Calculated properties

| formula | space group | system | lab value | method | remark | result |
|---|---|---|---|---|---|---|
| half-Heusler SnPtMn | - | -2% biaxial strain in the (111) plane | unstrained SnPtMn (F-43m): net moment 1.14 μB/atom | PBE | - | net magnetic moment μ 1.16 Bohr magnetons per atom |
| Cr2Co4Ta2Si7 | I4/mmm | - | - | PBE | - | maximum local spin moment 1.280 Bohr magnetons |
| tetragonal NbGe2 | #139 | - | - | PBEsol | - | stiffness matrix element C13 79.21 GPa; stiffness matrix element C33 337.2 GPa; stiffness matrix element C44 157.8 GPa; Poisson's ratio νH in the Hill approximation 0.184; longitudinal sound velocity vl (polycrystalline) 6.248 km/s; isotropic aggregate VS 3.888 km/s |
| monoclinic CrNaSe2 | #12 | at 1 GPa | - | PBE | not the ground state | longest center-to-vertex distance in the Na coordination polyhedron 2.966 angstrom; volumetric change -2.012 % |
| Sc2VC4 | Ibam | - | - | PBE | - | heat of formation -0.25 eV/atom |
| antiperovskite Li3OBr | #221 | - | - | r2SCAN | without LO-TO splitting | highest-frequency Γ mode without LO–TO splitting 482 cm^-1 |
| HfZr2TiN4 | Pmm2 | -2% biaxial strain in the (001) plane | - | r2SCAN | - | unit-cell edge length a 3.058 angstrom; b-axis lattice constant 5.276 angstrom; c lattice constant 5.457 angstrom; density 8.768 g/cc; mean NN distance 2.199 angstrom; minimum first-shell distance around N 2.169 angstrom |
| monoclinic W2Ta2CN3 | #8 | - | - | PBEsol | - | mean distance between the tungsten site and the 4 closest atoms 2.033 angstrom |
| trigonal HfSnS2Se2 | #164 | - | - | SCAN | doubtful: it includes the strain energy of another functional's geometry | heat of formation -0.96 eV/atom |
| tetragonal Al4P3As | #121 | +1% biaxial strain in the (001) plane | - | PBEsol | - | mh* (harmonic average over directions) 0.324 m_e; elastic strain energy 1.507 meV atom⁻¹; ⟨σ∥⟩ (tension positive) 1.169 GPa |
| trigonal AlInBN3 | #156 | - | - | HSEsol | - | calculated minimum direct energy gap 2.221 eV |
| rhombohedral ZnCu | #166 | - | - | PBEsol | - | DOS near EF (about ±0.2 eV) 0.271 states/eV per atom; mean Fermi speed 11.60 10⁵ m/s |
| tetragonal NiRb3F5 | #127 | - | - | PBE+U | - | V/N 20.3 A^3/atom |
| hexagonal NbPBr | #187 | on the lattice of NbPCl | - | vdW-DF-C09 | - | DOS near EF (about ±0.2 eV) 0.376 states/eV per atom |
| monoclinic Si4GeC2Sn | #6 | +1.5% biaxial strain in the (100) plane | - | PBEsol | - | DOS near EF (about ±0.2 eV) 0.260 states/eV per atom |
| tetragonal Ga4P2AsSb | #82 | -0.8% biaxial strain in the (110) plane | - | PBE | - | mh* (harmonic average over directions) 0.140 m_e |
| tetragonal PtRb2Cl4 | #123 | on the lattice of Cs2PtCl4 | - | r2SCAN | - | calculated E_gap 2.32 eV |
| tetragonal Zr2CaSrO6 | #123 | - | - | r2SCAN | - | calculated minimum direct energy gap 4.227 eV |
| trigonal V2CaAs2 | #164 | +1.5% biaxial strain in the (0001) plane | - | SevenNet-0 (machine-learned potential) | - | elastic strain energy 2.906 meV atom⁻¹; ⟨σ∥⟩ (tension positive) 1.547 GPa |
| rhombohedral Sb | #166 | +1% biaxial strain in the (0001) plane | - | PBE+D3(BJ) | doubtful | DOS near EF (about ±0.2 eV) 0.070 states/eV per atom |
| trigonal Al2ZnSiO6 | #164 | - | - | HSE06@PBE | - | calculated E_gap 2.59 eV |
| trigonal Al2GaPAs2 | #156 | - | - | TASK | - | calculated minimum direct energy gap 2.513 eV |
| B2NP | C2/m | at 0.5 GPa | - | PBE+D3(BJ) | - | calculated E_gap 0.22 eV |
| MgY2Te4 | P-6m2 | +2% biaxial strain in the (0001) plane, other dimensions held | - | PBE | - | CBM effective mass 1.10 m_e |